Calculated properties

Task: estimate the DFT-HSE06 result for BN (P42/mnm).
Answer: calculated smallest direct gap 7.330 eV and hole mass (harmonic mean over directions) 0.648 m_e
As measured, BN (hexagonal (layered), P63/mmc) has a smallest direct gap of 6.42 eV (film, 300 K, photocurrent excitation spectroscopy).

Q: What does DFT-HSE06 give for orthorhombic Al5As4Sb (Imm2) (ε_biax = +1.2% in the (001) plane)?
A: The calculated smallest direct gap is 1.573 eV, the energy relative to the unstrained cell is 2.353 meV/atom and the mean in-plane stress, positive in tension is 1.300 GPa.

Q: What does WC give for BaSrMg5Hg5 (Pmmm)?
A: The density of states within about 0.4 eV of the Fermi level is 0.512 states/eV per atom.

Task: estimate the HSE06+D3(BJ) result for trigonal Hf2SnS5Te (P3m1).
Answer: calculated band gap 0.00 eV